Cd3MgSeTe3 (P3m1), uniaxially strained by +1.5% along [11-20], zero transverse strain
functional: HSE06
calculated energy gap: 1.36 eV

SnCrS2 (R-3m)
functional: MVS
remark: not the ground state
calculated energy gap: 0.00 eV

CuYSrS3 (Cmcm)
functional: HSE06
calculated energy gap: 2.28 eV

PoO2 (Fm-3m), ε_biax = +1% in the (001) plane
functional: PBEsol
calculated energy gap: 1.42 eV

Sn3Ga3AuCu2Zr3 (P-1)
functional: r²SCAN
calculated energy gap: 0.00 eV

BiLu2PO8 (C2)
functional: r²SCAN+rVV10
calculated energy gap: 2.03 eV

PtCu2Nb (P4/mmm)
functional: PBEsol+SOC
calculated energy gap: 0.00 eV

VNIBr3 (P-1), same cell size and shape as VNICl3
functional: r²SCANh
calculated energy gap: 1.72 eV

Cu3AuIn8 (Pm-3m)
functional: r²SCAN
calculated energy gap: 0.00 eV

GeMo2SiSb2 (P-4m2)
functional: WC
calculated energy gap: 0.00 eV

Zn4S2SeTe (Cm)
functional: r²SCAN
calculated energy gap: 1.45 eV

MgCu2Te2 (R-3m)
functional: r²SCAN
calculated energy gap: 1.17 eV

NbV4C4 (I4/m)
functional: WC
calculated energy gap: 0.00 eV

1T-NbTe2 (P-3m1), +2.25% uniaxial strain along [11-20], other dimensions held
functional: HSE12
calculated energy gap: 0.00 eV
measured: unstrained NbTe2 (C2/m): band gap 0 eV (a metal, no gap)

Zn2Mg2STe2Se (Pm)
functional: DD-r²SCANH+SOC
calculated energy gap: 2.60 eV

InBNP (P3m1), at 10 GPa
functional: PBEsol0
calculated energy gap: 1.57 eV